DFT results

- Sc$_{2}$PN (R$\bar{3}$m, rhombohedral): SCAN volume 14.7 Å³ per atom
- ordered Ba$_{0.5}$Ca$_{1.5}$La (P4/mmm, tetragonal): DFT-r2SCAN lattice parameter a 4.329 Å, cell length c 14.25 Å, crystallographic density D$_{x}$ 3.328 g/cm^3, mean nearest-neighbor separation 3.806 Å, average distance from La to its 14 nearest neighbors 4.035 Å
- Ba$_{3}$GaO (barium gallium oxide) (Pm$\bar{3}$m, cubic): PET-OMAD-S (machine-learned potential) (remark: without LO-TO splitting) top zone-centre optical mode 149 cm-1
- Al$_{6}$N$_{5}$P (P31m, trigonal), biaxially strained by +2.4% in the (0001) plane: DFT-PBEsol (remark: without LO-TO splitting) top zone-centre optical mode 682 cm-1
- Au (Fm-3m), -3% uniaxial strain along [001]: DFT-HSE06 near-Fermi-level density of states (DOS, window half-width ≈ 0.2 eV) 0.234 states/eV per atom, ⟨v$_{F}$⟩ 16.38 10⁵ m/s, energy difference ΔE with respect to the unstrained lattice 2.126 meV per atom, longitudinal stress in uniaxial tension (+) or compression (−) -1.204 GPa
- MgMn$_{2}$O$_{3}$ (magnesium manganese oxide) (Immm, orthorhombic): vdW-DF-cx (remark: not the ground state) near-Fermi-level density of states (DOS, window half-width ≈ 0.4 eV) 0.277 states/eV per atom, near-E$_{F}$ spin polarization 23.20 %, max. atomic spin moment m$_{s}$ 4.348 Bohr magnetons
- ordered CdSn$_{0.5}$Si$_{0.5}$As$_{2}$ (I$\bar{4}$2m, tetragonal): DFT-PBEsol near-Fermi-level density of states (DOS, window half-width ≈ 0.2 eV) 0.106 states/eV per atom
- ScClIBr (C2): HSE06+D3 crystallographic density D$_{x}$ 3.474 g/cm^3, mean nearest-neighbor separation 2.629 Å, lattice parameter a 6.936 Å, unit-cell edge length b 11.52 Å, cell length c 7.093 Å, interaxial angle β in the conventional cell 104.2 degrees
- Nb-In compound Nb$_{3}$In (Pm$\bar{3}$n, cubic), under an applied pressure of 12 GPa: HISS volume 17.3 Å³ per atom; vs experiment: Nb3In (Pm-3n) at ambient pressure: volume = 18.64 Å³/atom (diffraction)
- Ba-Zn-Cu-Al compound Ba$_{2}$ZnCuAl$_{6}$ (R$\bar{3}$m, rhombohedral): r2SCAN+rVV10+SOC enthalpy of formation -0.12 eV atom⁻¹
- zinc blende GaSb (F$\bar{4}$3m, cubic): PBE0 calculated E$_{g}$ (direct) 1.367 eV; vs experiment: band gap = 0.72 eV (cubic, 300 K)
- 3R-NbSe$_{2}$ (R3m, rhombohedral), -0.5% [11$\bar{2}$0] uniaxial strain: GFN1-xTB (tight binding) (remark: doubtful: it relaxed to a cell whose proportions differ from the given one's by over 8%; without LO-TO splitting) top zone-centre optical mode 269 cm-1
- Cd$_{3}$In$_{2}$O$_{6}$ (cadmium indium oxide) (R3m, rhombohedral): DD-r2SCANH calculated E$_{gap}$ 1.82 eV
- Ta4Mo (C2/m): DFT-PBEsol bulk modulus K 220 GPa
- ordered ZnSe$_{0.8}$Te$_{0.2}$ (I$\bar{4}$m2, tetragonal): DFT-r2SCAN lowest Γ-point phonon frequency excluding acoustic modes (imaginary reported as negative) 48.35 cm-1
- Pb$_{2}$Sn$_{2}$HgS$_{5}$ (lead tin mercury sulfide) (Cm, monoclinic), biaxially strained by +1.5% in the (010) plane: MACE-MPA-0 (machine-learned potential) lowest Γ-point phonon frequency excluding acoustic modes (imaginary reported as negative) 23.28 cm-1